First-principles data

antiperovskite Fe3NPd by PBE → density 8.341 g/cm³, mean distance to the nearest neighbour 2.088 Å, lattice constant a 3.856 Å, mean distance from the Fe site to its 2 nearest neighbours 1.928 Å; vs measured: a = 3.866 Å (perovskite-like, M on 1a corner site)
cubic GeTi in F-43m by PBE → density 4.011 g/cm³, mean distance to the nearest neighbour 2.530 Å, lattice constant a 5.844 Å, mean distance from the Ti site to its 4 nearest neighbours 2.530 Å; vs measured: GeTi (orthorhombic, Pmm2): density = 5.86 g/cm³
B2 ClCs, (001) in-plane biaxial strain of -1.5% by PBEsol → density 4.237 g/cm³, mean distance to the nearest neighbour 3.500 Å, shortest distance from Cl to its first shell of neighbours 3.500 Å, longest distance from Cl to its first shell of neighbours 3.500 Å, strain normal to the (001) plane 0.784 %; vs measured: unstrained ClCs (Pm-3m): density = 4 g/cm³
rhombohedral AlAs7Ga3In3 in R3m by PBE → density 5.001 g/cm³, mean distance to the nearest neighbour 2.526 Å, lattice constant a 4.198 Å, lattice constant c 72.14 Å, mean distance from the As site to its 4 nearest neighbours 2.574 Å
rhombohedral CPVW in R3m by PBE → density 9.454 g/cm³, mean distance to the nearest neighbour 2.193 Å, lattice constant a 3.103 Å, lattice constant c 17.55 Å, mean distance from the P site to its 6 nearest neighbours 2.575 Å
rhombohedral C2HfZr in R-3m by PBEsol (remark: doubtful) → density 9.762 g/cm³
LuTaO4 in P1 by PBE → density 8.993 g/cm³, mean distance to the nearest neighbour 1.973 Å, lattice constant a 7.258 Å, lattice constant b 7.261 Å, lattice constant c 7.680 Å; vs measured: LuTaO4 (phase not stated): density = 9.75 g/cm³
trigonal Ba4HgS6Sn in P-3m1 by PBE → density 4.943 g/cm³, mean distance to the nearest neighbour 3.066 Å, lattice constant a 4.431 Å, lattice constant c 20.96 Å, mean distance from the Ba site to its 6 nearest neighbours 3.166 Å
orthorhombic BrGaS in Pmmn by rev-vdW-DF2 → density 4.359 g/cm³, mean distance to the nearest neighbour 2.461 Å, lattice constant a 3.554 Å, lattice constant b 5.085 Å, lattice constant c 7.659 Å, mean distance from the Ga site to its 6 nearest neighbours 2.508 Å
orthorhombic CoNi2Pt in Cmmm by PBEsol → density 13.10 g/cm³, mean distance to the nearest neighbour 2.544 Å, lattice constant a 5.088 Å, lattice constant b 7.128 Å, lattice constant c 2.597 Å, mean distance from the Co site to its 12 nearest neighbours 2.554 Å
rutile GeO2 in P4_2/mnm by PBE → density 5.928 g/cm³, mean distance to the nearest neighbour 1.903 Å, lattice constant a 4.488 Å, lattice constant c 2.911 Å, shortest distance from Ge to another atom 1.903 Å; vs measured: density = 6.286 g/cm³ (rutile, 293 K, X-ray), a = 4.396 Å (298 K, X-ray powder diffraction)
orthorhombic BInN2 in Amm2 by rVV10 → density 4.701 g/cm³, mean distance to the nearest neighbour 1.659 Å, lattice constant a 6.496 Å, lattice constant b 2.801 Å, lattice constant c 17.89 Å, mean distance from the In site to its 3 nearest neighbours 2.154 Å
cubic InNa2Sn in F-43m by PBEsol → density 4.520 g/cm³, mean distance to the nearest neighbour 3.219 Å, lattice constant a 7.433 Å, mean distance from the Sn site to its 8 nearest neighbours 3.219 Å
monoclinic B2In2N3P in Cm by PBE → density 5.406 g/cm³, mean distance to the nearest neighbour 1.748 Å, lattice constant a 12.06 Å, lattice constant b 3.305 Å, lattice constant c 5.534 Å, β of the conventional cell 115.5 °
cubic GeTe, (001) in-plane biaxial strain of +1.5% by PBEsol → density 6.271 g/cm³, mean distance to the nearest neighbour 2.946 Å, shortest distance from Ge to its first shell of neighbours 2.946 Å, longest distance from Ge to its first shell of neighbours 2.998 Å, strain normal to the (001) plane -0.055 %; vs measured: unstrained GeTe (NaCl type, Fm-3m): density = 5.97 g/cm³ (solid at the melting point)
trigonal Se3TeW2 in P-3m1, P-3m1 site ordering, fraction of unlike pairs = 5% by PBE+D3(BJ) → density 9.696 g/cm³, mean distance to the nearest neighbour 2.569 Å, lattice constant a 3.332 Å, lattice constant c 26.08 Å